Computed values

DFT-HSE06 predicts that WAl5 [P6_322, hexagonal] has a theoretical energy band gap of 0.0 eV. DFT-HSE06 predicts that ZnHfO3 [R3c] has a ρ_calc of 8.434 g/cc, an average nearest-neighbor distance ⟨dNN⟩ of 2.012 angstrom, a lattice parameter along the a axis of 5.277 angstrom and an avg. distance from Hf to its 6 NNs of 2.080 angstrom. optB88-vdW predicts that Y4CdPdAg2 [P4/nmm] (2 + 2 superlattice) (remark: doubtful: it includes the strain energy of another functional's geometry) has a formation enthalpy of -0.5 eV atom⁻¹. vdW-DF2 gives Fr2PtH2 [I4/mmm, tetragonal] an electron effective mass m* of 0.34 m_0. DFT (LDA) gives LuCuSi [P6_3/mmc, hexagonal] a DOS near EF (about ±0.4 eV) of 0.415 states/eV per atom. DFT-r2SCAN gives GeScBiS2Te2 [Pmm2, orthorhombic] (periodic 2/2 multilayer) an avg. distance from Bi to its 6 NNs of 2.980 angstrom. DFT-PBEsol predicts that InBiTeSe [P3m1, trigonal] (periodic 3/3 multilayer) has a cell volume per atom of 30 A^3/atom. DFT-HSE06 gives 2H-silicon carbide a cell volume per atom of 10 A^3/atom. When it is measured, the volume is 10.34 Å³/atom (diffraction).